At the DFT-r2SCAN level, stannite Cu₂GeTe₄Zn (ε_biax = -0.5% in the (001) plane) shows a volume of 27.1 Å³ per atom.
According to PET-OMat-S (machine-learned potential), B₂LiNaO₄ (I-4) (-2.4% strain applied along the [110] axis) has a volume of 8.1 Å³ per atom.
According to HSE03, Hf₃O₈Zr (P-4m2) (at a pressure of 12 GPa) has a calculated band gap of 5.73 eV.
According to DFT-PBEsol, CdZnSe2 (P3m1) (on the lattice of CdZnS2) (remark: doubtful) has a mean electronic relative permittivity of 7.524 and a long-wavelength refractive index (mean over directions) of 2.743.
At the DFT-r2SCAN level, In2RuFeO6 (R3) (remark: doubtful: it includes the strain energy of another functional's geometry) shows a formation energy of -1.51 eV per atom.
Experimentally, Mg3Sb2 (P-3m1) has a band gap of 0.82 eV (hexagonal). At the GW (G0W0 from PBEsol) level, α-Mg₃Sb₂ shows a calculated band gap of 0.56 eV.
According to PET-MAD-S 1.6 (machine-learned potential), C₃HfTaW (P-3m1) (at a pressure of 15 GPa) has a volume of 10.7 Å³ per atom.
Experimentally, unstrained O3SrTi (Pm-3m) has a band gap of 3.22 eV (ellipsometry). According to DFT-HSE06, cubic O₃SrTi (Pm-3m) (+2% strain applied along the [110] axis) has a calculated band gap of 3.26 eV.
According to DFT-PBE, LuNi2Ga2C (I4/mmm) has a volume of 15.0 Å³ per atom.
At the PET-OMat-S (machine-learned potential) level, AsIn₃PSb (P3m1) shows an elastic constant C44 of 19.44 GPa, a Poisson's ratio (Hill average) of 0.292, a Vickers hardness (empirical estimate) of 3.275 GPa, a longitudinal speed of sound in a polycrystal of 3.789 km/s, a transverse speed of sound in a polycrystal of 2.053 km/s and an elastic Debye temperature of 217.7 K.
Experimentally, unstrained In2O3 (corundum type, R-3c) has a band gap of 3.0 eV (approximate). At the PBE0@PBE level, rhombohedral In₂O₃ (-1.5% strain applied along the [0001] axis) shows a calculated band gap of 3.43 eV.
According to SevenNet-0 (machine-learned potential), Al₂CuIrSc₄ (R-3m) (ε_biax = -1% in the (0001) plane) has a volume of 18.2 Å³ per atom.
At the DFT-PBEsol level, HfMnO₆Sr₂ (P4/mmm) (Pmmm prior to relaxation) shows a density of 6.682 g/cm³, a mean distance to the nearest neighbour of 2.093 Å, a lattice constant a of 4.005 Å, a lattice constant c of 7.820 Å and a shortest distance from Mn to another atom of 1.837 Å.
At the PBE+D3(BJ) level, HfS₅Se₅Sn₃Zr (P3m1) shows a mean electron effective mass of 0.59 electron masses.
According to DFT-PBE, MoO₁₂W₃ (P4) (+1% strain applied along the [001] axis) has a calculated band gap of 0.74 eV.
According to PET-OMat-S (machine-learned potential), Au₂Br₂ClCu (P3m1) has a lowest optical phonon at the zone centre (negative if imaginary) of -80.04 cm⁻¹.
At the DFT-PBE level, a free-standing 2D crystal of Ge₂S₅SbSc shows a calculated band gap of 0.89 eV.
According to DFT-PBE, β-FeB (Pnma) (-1.5% biaxial strain in the (001) plane) has a longest distance from Fe to its first shell of neighbours of 2.178 Å and a strain normal to the (001) plane of 1.252 %.
At the DFT-PBEsol level, GaInO₃ (R-3) shows a static dielectric constant of 14.1.
According to DFT-PBEsol, Hf6O (P-31c) has a density of states within about 0.4 eV of the Fermi level of 0.601 states/eV per atom.
At the DFT-r2SCAN level, Al2PBi (R-3m) shows a formation energy of -0.06 eV per atom.
According to DFT-PBEsol, BaO₆SrTi₂ (Fm-3m) (biaxially strained by -3% in the (111) plane, cell otherwise fixed) has a mean distance to the nearest neighbour of 2.086 Å, a shortest distance from Ti to its first shell of neighbours of 1.932 Å and a longest distance from Ti to its first shell of neighbours of 1.932 Å.
At the DFT-PBE level, Nb₄Ni₃P₈ (P-4m2) shows a volume of 14.1 Å³ per atom.
According to rev-vdW-DF2, C₁₂CaLa (P4/mmm) has a volume of 14.1 Å³ per atom.